Compound	Symmetry	Case	measured	Theory	Atomic volume [Å³/atom]
NiRhRu2	P3m1, no. 156	-	-	PET-OMat-S (machine-learned potential)	13.2
Cu2ZnSnS4	I-42m	-	Cu2ZnSnS4 (I-4): volume 20.02 Å³/atom (293 K, diffraction)	PBE	20.5
SnTiBa2O6	Fm-3m, no. 225	-	-	LDA	12.9
gamma-magnesium hydride	-	(001) plane strained biaxially by +2%	unstrained MgH2 (P42/mnm): volume 10.27 Å³/atom (diffraction)	vdW-DF-cx	10.5
ordered Cd0.5Zn0.5S0.5Se0.5	P3m1, no. 156	-	-	PBE	25.0
LiSbS2	P-3m1, no. 164	-	-	PET-MAD-S 1.6+D3(BJ) (machine-learned potential)	20.1
zirconium oxysulfide	F-43m, no. 216	-	ZrOS (P213): volume 15.40 Å³/atom (diffraction)	PBE	16.0
HfSSe	P3m1, no. 156	(0001) plane strained biaxially by -1.5%	-	PBE+D3(BJ)	22.3
Sr2TiNbO6	P4/mmm	-1% biaxial strain in the (001) plane	-	PBE	12.7
Nb	Im-3m	-	volume 18.56 Å³/atom (diffraction)	GFN1-xTB (tight binding)	19.1
CrMo3CN3	Pm, no. 6	-	-	PBEsol	9.5
HgBe4Te5	I-4	-	-	PET-OMat-S (machine-learned potential)	25.0
PbSnSeTe	R3m, no. 160	uniaxial strain ∥ [0001]: -3.6%	-	rev-vdW-DF2	30.4
BaCd2S3	Cmmm	-	-	PBEsol	27.0
Al8NiTiPt2Co4	Imm2, no. 44	(001) plane strained biaxially by +3%	-	r2SCAN	13.3
ordered CoGe0.4Si0.6	C2/m, no. 12	(001) plane strained biaxially by -0.75%	-	MACE-MPA-0 (machine-learned potential)	11.1
eta2-CuAl	C2/m, no. 12	uniaxial strain ∥ [001]: -1.2%	unstrained CuAl (C2/m): volume 14.03 Å³/atom (diffraction)	PET-MAD-S 1.6 (machine-learned potential)	13.6
Y6InAlN8	C2/m	-	-	PET-OMAD-S (machine-learned potential)	13.3
IrPtGe2	Pmc2_1, no. 26	(001) plane strained biaxially by -0.8%	-	PET-OMat-S (machine-learned potential)	16.2
Pb2Pd	I4/mcm, no. 140	under an applied pressure of 1 GPa	Pb2Pd (I4/mcm) at ambient pressure: volume 22.95 Å³/atom (diffraction)	PBEsol	22.6
Al3P2As	Imm2, no. 44	-	-	GFN1-xTB (tight binding)	21.4
VSnS4	P3m1	-	-	PBE+D3(BJ)	19.8
ZrSi4CGe4	R3m, no. 160	under an applied pressure of 3 GPa	-	PET-OMAD-S (machine-learned potential)	18.3
FePb2B2O6	P2_1/c, no. 14	-	-	PBE+U	13.8